With DFT-LDA, we obtain for Os2TiGa (Fm-3m) (compare: mixture) a LDA-calculated energy gap of 0.00 eV. Experimentally, Cu3AsS4 (I-42m) has a band gap of 1.2 eV. With DFT-LDA, we obtain for Cu3AsS4 (I-42m) (compare: mixture) a LDA-calculated energy gap of 0.00 eV. Calculations on MgNiF6 (R-3) (compare: mixture) with DFT-LDA yield a LDA-calculated energy gap of 1.40 eV. With DFT-LDA, we obtain for NaCu3O4 (Pm-3n) (compare: mixture) a LDA-calculated energy gap of 0.00 eV. Experimentally, Ba2YTaO6 (Fm-3m) has a band gap of 4.6 eV (powder, diffuse reflectance). Calculations on Ba2YTaO6 (Fm-3m) (compare: mixture) with DFT-LDA yield a LDA-calculated energy gap of 3.46 eV. With DFT-LDA, we obtain for ScPtSi (P-62m) (compare: structure) a LDA-calculated energy gap of 0.00 eV. With DFT-LDA, we obtain for CsPbAsO4 (Pnma) (compare: structure) a LDA-calculated energy gap of 3.57 eV.